DFT results

With r2SCAN meta-GGA, we obtain for La2C (Fd-3m) a density of 5.83 g/cm³, an energy above competing phases of 49 meV/atom, a cohesive energy of 5.33 eV/atom and a states at Fermi level of 0.68 per eV per atom. With r2SCAN+U, we obtain for NdMnO4 (I41/amd, No. 141) (remark: 4f moments left out) a net magnetic moment of 0.00 μB/atom. With r2SCAN meta-GGA, we obtain for the (211) surface plane of triclinic CaSi2O5 a surface energy of 0.77 J/m2. Calculations on the (112) surface plane of HoNi4In6 (I-42m, No. 121) (without spin polarization) with r2SCAN meta-GGA yield a surface energy of 1.28 J/m2. With r2SCAN meta-GGA, we obtain for PbIr2O6 (P-31m, No. 162) a volume of 13.5 Å³/atom. With r2SCAN meta-GGA, we obtain for the (010) surface plane of Si4Se3S (Pmn21, No. 31) (remark: perhaps lowered by a distortion) a surface energy of 0.10 J/m2. In the lab, IrAl (Pm-3m) shows a density of 13.709 g/cm³ (X-ray). With r2SCAN meta-GGA, we obtain for B2 IrAl (Pm-3m, No. 221) a density of 13.60 g/cm³, a cohesive energy of 6.39 eV/atom and a states at Fermi level of 0.184 per eV per atom. Calculations on In3SbS6 (P21/m, No. 11) with r2SCAN+rVV10 yield a formation energy of -0.63 eV/atom. Calculations on the (110) surface plane of Ag4SnSe5 (I4/m, No. 87) with r2SCAN+rVV10 yield a work function of 5.11 eV. With r2SCAN meta-GGA, we obtain for Pt3Sn2 (Cmcm, No. 63) a density of 14.44 g/cm³, an energy above competing phases of 24 meV/atom, a cohesive energy of 5.18 eV/atom and a states at Fermi level of 0.36 per eV per atom. With HSE06, as a correction to r2SCAN+rVV10, we obtain for the (001) surface plane of calcium selenate (CaSeO4) (I41/a, No. 88) an ionisation energy by HSE06 of 9.02 eV and an electron affinity by HSE06 of 3.67 eV. Calculations on the (001) surface plane of FeC3O3S (P-1, No. 2) with the study of adsorption in HSE06 (starting from r2SCAN+rVV10's structures) yield an adsorption energy of H by HSE06 of 0.60 eV. Calculations on the (112) surface of HfVSi (P4/nmm) with r2SCAN meta-GGA yield a surface energy of 2.58 J/m2. Calculations on the (201) surface plane of HfMoNi6 (Pmm2, No. 25) (without spin polarization) with r2SCAN meta-GGA yield a surface energy of 2.48 J/m2. With r2SCAN+rVV10, we obtain for the (331) surface plane of InAl3As4 (P-43m, No. 215) (remark: may be polar) a surface energy of 1.08 J/m2. With DD-RSH-CAM with spin-orbit coupling, we obtain for HgCd4Te5 (I-4m2) a computed excess of the least direct gap over the band gap by DD-RSH-CAM of 0.00 eV. With HSE06 hybrid DFT, we obtain for NASICON-type BaTi4(PO4)6 a computed least direct gap of 4.67 eV, a density of 3.21 g/cm³ and an energy above competing phases of -12 meV/atom. Calculations on Y2MoO5 (Pnma) with HSE06 hybrid DFT yield a computed least direct gap of 2.83 eV. Calculations on ZnAlSbTe (R3m, No. 160) (element: Al) with the Bethe-Salpeter equation for an X-ray absorption spectrum (on r2SCAN's bands) yield a cross-section at the first peak of the Al K edge by the Bethe-Salpeter equation of 0.43 Mb. With r2SCAN meta-GGA, we obtain for LiMn3O6 (Cm, No. 8) a net magnetic moment of 0.00 μB/atom. With r2SCAN meta-GGA, we obtain for Rb2Cu2ThSe4 (C2/m, No. 12) a volume of 27.3 Å³/atom. Experiment gives CaMoO4 (I41/a) a band gap of 3.87 eV (powder, optical band gap). With HSE06 hybrid DFT, we obtain for powellite (calcium molybdate) a computed least direct gap of 4.85 eV and a computed band gap with spin-orbit coupling of 4.85 eV. With DFT (PBEsol), we obtain for Nb2CH2 (P-3m1) a volume of 9.1 Å³/atom. With r2SCAN meta-GGA, we obtain for Hf3PtN (Cmcm, No. 63) an energy of the cheapest swap of two unlike atoms of 4.71 eV. Calculations on the (10-10) surface plane of Ho5Ir3 (P63/mcm, No. 193) with RPA, on RPBE's structures yield an adsorption energy of CO in the RPA of -2.19 eV. With r2SCAN meta-GGA, we obtain for a dilute solid solution of calcium in ScTiN2 (R-3m, No. 166) a heat of solution of Ca of -1.19 eV, a heat of solution of Ca at saturation of 0.45 eV and a change of volume by one atom of Ca of 4.3 Å³. Calculations on the (111) surface plane of Sr4Sn2Se9 (Pbam, No. 55) with r2SCAN+rVV10 (remark: perhaps lowered by a distortion) yield a surface energy of 0.63 J/m2. With r2SCAN+rVV10, we obtain for the (101) surface plane of AgHg2GaTe4 (I-42m, No. 121) (remark: perhaps lowered by a distortion) a surface energy of 0.34 J/m2. Calculations on the (113) surface plane of Ca3Au3In (Cmcm, No. 63) with r2SCAN meta-GGA yield a surface energy of 0.73 J/m2. As measured, Nb3Au2 (I4/mmm) has a volume of 17.34 Å³/atom (diffraction). With r2SCAN meta-GGA, we obtain for Nb3Au2 (I4/mmm, No. 139) a volume of 17.7 Å³/atom. With DFT-LDA, we obtain for Hf2ZrN2 (R-3m) a bulk modulus of 223 GPa. Calculations on Ag2ZnSiTe4 (I-4, No. 82) with G0W0 from r2SCAN (with r2SCAN's spin-orbit coupling added) yield a computed least direct gap by G0W0 with spin-orbit coupling of 1.51 eV and a computed excess of the least direct gap over the band gap by G0W0 with spin-orbit coupling of 0.00 eV.